At the HSE06 level, NbCs$_3$O$_4$ in Imm2, #44 (+0.75% biaxial strain in the (001) plane) shows a m$_e$* of 0.54 mₑ. At the PBEsol+D3 level, ordered Mg$_{0.5}$Cd$_{0.25}$Zn$_{0.25}$O in Pm, #6 (-0.8% uniaxial strain along [100]) shows a volume per atom of 12.8 Å³ per atom. At the HSE06 level, CdLaCsTe$_3$ in Cmcm, #63 shows an a of 4.688 Å, a b-axis length of 17.22 Å, a c of 12.26 Å, a ρ of 5.147 g cm⁻³ and a ⟨d$_{NN}$⟩ of 3.086 Å. Experimentally, it has a = 4.639, b = 16.702, c = 12.168 Å (293 K, diffraction, on the paper's own axes) and a density of 5.404 g/cm³ (orthorhombic, calculated from X-ray cell). At the r²SCAN level, Mn$_4$V$_3$Si in R$\bar{3}$m, #166 (remark: doubtful) shows a volume per atom of 11.6 Å³ per atom.